Simulation summary

We ran DFT (PBEsol) on zinc-blende AlP in F-43m and found that its volume is 20.5 Å³/atom.
We ran DFT (PBE) on Ca₂MgP₂O₈ in R-3m and found that its volume is 11.3 Å³/atom.
We ran DFT (PBEsol) on WC-type TaC in P-6m2 and found that its volume is 11.3 Å³/atom. In the lab, TaC (Fm-3m) shows a volume of 11.04 Å³/atom (diffraction).
When GaBAs₂ in Pmn2₁ is calculated with PET-MAD-S 1.6 (machine-learned potential), the volume is 17.7 Å³/atom.
We ran DFT (r2SCAN) on AgCuIn4 in I422 and found that its volume is 20.9 Å³/atom.
We ran DFT (PBE) on BaPtGe in P213 and found that its volume is 26.8 Å³/atom. Experiment gives it a volume of 25.59 Å³/atom (diffraction).
We ran DFT (PBE) on ZrNb₂Mn₈Al in P3m1 and found that its volume is 13.1 Å³/atom.
When ordered Sc₀.₂₅In₀.₇₅N in P-43m is calculated with PET-MAD-S 1.6 (machine-learned potential), the volume is 15.4 Å³/atom.
We ran PBE+D3(BJ) on LiSbSe2 in P4/nmm and found that its volume is 23.0 Å³/atom.
We ran MACE-MPA-0 (machine-learned potential) on GaB₅Sb₅As in Cm and found that its volume is 19.3 Å³/atom.
We ran SevenNet-0 (machine-learned potential) on GaAlNAs in P3m1 and found that its volume is 17.2 Å³/atom.
When CdPbSSe in R3m is calculated with DFT (PBEsol), the volume is 23.7 Å³/atom.
We ran DFT (PBEsol) on roquesite (CuInS₂) and found that its volume is 20.8 Å³/atom. Experiment gives it a volume of 21.22 Å³/atom (diffraction).
When CsNiCl3 in P63/mmc is calculated with DFT (PBE), the volume is 28.2 Å³/atom. As measured, CsNiCl3 (P63/mmc) has a volume of 25.93 Å³/atom (100 K, diffraction).
When tetragonal rutile VO₂ is calculated with DFT (PBE), the volume is 9.9 Å³/atom. Experiment gives it a volume of 9.77 Å³/atom (diffraction).
We ran DFT (PBEsol) on Cd₈SeS₃Te₄ in P3m1 and found that its volume is 29.8 Å³/atom.
We ran MACE-MPA-0+D3(BJ) (machine-learned potential) on ferroelectric LiTaO₃ and found that its volume is 10.6 Å³/atom. In experiments on it, the volume is 10.56 Å³/atom (diffraction).
When SrMgHf2O6 in I-42m is calculated with DFT (PBEsol), the volume is 12.5 Å³/atom.
When ordered NiGe₀.₅Si₀.₅ in P2₁/m is calculated with optB88-vdW, the volume is 13.2 Å³/atom.
When InAlPAs in Cm is calculated with GFN1-xTB (tight binding), the volume is 23.7 Å³/atom.
We ran DFT (PBEsol) on ordered SnSe₀.₅Te₀.₅ in C2/m and found that its volume is 28.4 Å³/atom.
We ran PET-OMat-S (machine-learned potential) on K4Br3Cl in Im-3m and found that its volume is 31.9 Å³/atom.
We ran PET-MAD-S 1.6 (machine-learned potential) on HfZr₃CN₃ in Amm2 and found that its volume is 12.3 Å³/atom.
When Ge₃Si₂C in P3m1 is calculated with DFT (PBEsol), the volume is 18.2 Å³/atom.